Simulation summary

In experiments on Co0.5Mn0.5B (alloy, Pnma), the saturation moment per atom is 0.4245 μB (VSM). According to rSCAN, CoMnB2 (No. 38) has a magnetic moment of 0.6 μB per atom. According to PBE, Cu2NiCo (No. 25) (+1% uniaxial strain parallel to [001]) has a magnetic moment of 0.5 μB per atom. As measured, unstrained AlMn3C (Pm-3m) has a saturation moment per atom of 0.756 μB. At the PBE level, AlMn3C (No. 221) (-0.8% uniaxial strain parallel to [110]) shows a magnetic moment of 0.8 μB per atom. According to revPBE, NiCoPI (No. 156) (constrained to the CoNiPBr lattice) has a magnetic moment of 0.5 μB per atom.